HfMgN$_{2}$ in I4$_{1}$/amd (uniaxial strain ∥ [100]: +3.6%) was studied in r2SCAN, where its V/N equals 11.3 Å^3/atom.
Within PBEsol, CdHf3N4 in Pm-3m is found to have a V/N of 11.7 Å^3/atom.
ReMo$_{2}$SSe$_{5}$ in Cm ((001) in-plane biaxial strain of -2.4%) was studied in HSE06+D3(BJ), where its V/N equals 17.7 Å^3/atom.
Within rMS-RPBEl, VNbC2 in P-6m2 is found to have a V/N of 12.0 Å^3/atom.
Within SCAN+rVV10, RhCaN in P4$_{2}$/mmc is found to have a V/N of 15.9 Å^3/atom.
Al$_{3}$NP$_{2}$ in P3m1 was studied in r2SCAN, where its V/N equals 16.8 Å^3/atom.
Within r2SCAN+D3(BJ)-ATM, BaGeAs$_{2}$O$_{8}$ in C2/m is found to have a V/N of 13.8 Å^3/atom.
La3SnN in Imm2 was studied in r2SCAN, where its V/N equals 28.8 Å^3/atom.
Within PBEsol, ZnMg$_{3}$O$_{4}$ in Imm2 (P = 8 GPa) is found to have a V/N of 10.6 Å^3/atom.
PtPd$_{2}$Ta in P4/mmm was studied in MACE-MPA-0 (machine-learned potential), where its V/N equals 15.8 Å^3/atom.
SnCaNa2STe3 in #8 was studied in r2SCAN, where its V/N equals 37.3 Å^3/atom.
Within LDA, strontium hexafluorosilicate (SrSiF$_{6}$) in Fm$\bar{3}$m is found to have a V/N of 16.4 Å^3/atom.
V$_{2}$Hf$_{2}$C$_{3}$N in Pmmm was studied in PET-OMAD-S (machine-learned potential), where its V/N equals 10.5 Å^3/atom.
Ga$_{2}$AgAu$_{2}$Lu in P$\bar{3}$m1 was studied in MACE-MPA-0 (machine-learned potential), where its V/N equals 18.8 Å^3/atom.
Within HISS, Pt$_{2}$KP$_{2}$ in I4/mmm is found to have a V/N of 22.3 Å^3/atom.
Sc6Al2CN in Fm-3m (-2.4% uniaxial strain along [111]) was studied in r2SCAN+rVV10, where its V/N equals 17.4 Å^3/atom.
Within MACE-MPA-0 (machine-learned potential), PdK$_{2}$H$_{6}$ in Fm$\bar{3}$m is found to have a V/N of 15.4 Å^3/atom.
Within PBEsol, BaFe2C2 in I4/mmm (-3% biaxial strain in the (001) plane) is found to have a V/N of 13.0 Å^3/atom.
Within LDA, ZnPt$_{5}$Se in P4/mmm is found to have a V/N of 15.7 Å^3/atom.
γ′-Co$_{3}$Nb was studied in r2SCAN, where its V/N equals 11.7 Å^3/atom.
Within SevenNet-0 (machine-learned potential), Ir5Ni in P4/mmm (-2% biaxial strain in the (110) plane) is found to have a V/N of 13.8 Å^3/atom.
kesterite-type CZTSe ((001) in-plane biaxial strain of -2%) was studied in PET-MAD-S 1.6 (machine-learned potential), where its V/N equals 22.8 Å^3/atom. Experimentally, unstrained Cu2ZnSnSe4 (I-42m) has a volume of 22.93 Å³/atom (diffraction).
Au$_{4}$Pt in I4/m ((100) in-plane biaxial strain of +0.75%) was studied in PET-OMAD-S (machine-learned potential), where its V/N equals 16.5 Å^3/atom.
2H-tungsten disulfide in P6$_{3}$/mmc (uniaxial strain ∥ [1$\bar{1}$00]: -4.5%) was studied in rev-vdW-DF2, where its V/N equals 17.5 Å^3/atom. As measured, unstrained WS2 (P63/mmc) has a volume of 17.68 Å³/atom (diffraction).
Within HSE06, Zn$_{2}$Ag$_{2}$Sr in I4/mmm (remark: doubtful: it relaxed to a cell whose proportions differ from the given one's by over 8%) is found to have a V/N of 22.5 Å^3/atom.
PdZr$_{2}$Si$_{2}$ in C2/m was studied in HSE06, where its V/N equals 16.9 Å^3/atom.
GaAuMg$_{2}$Se$_{4}$ in I$\bar{4}$2m (P = 4 GPa) was studied in HSE06, where its V/N equals 23.9 Å^3/atom.
Na3ScO3 in Pm-3m was studied in r2SCAN0, where its V/N equals 12.5 Å^3/atom.
IrBaGe in P4/nmm ((001) in-plane biaxial strain of -1.5%) was studied in HSE06, where its V/N equals 28.8 Å^3/atom.
Within BEEF-vdW, beta-HfBaP$_{2}$O$_{8}$ is found to have a V/N of 15.5 Å^3/atom.
Within LDA, CdMgSSe in P3m1 (P = 2 GPa) is found to have a V/N of 23.7 Å^3/atom.
Ga$_{4}$InP$_{5}$ in R3m was studied in PBEsol, where its V/N equals 21.1 Å^3/atom.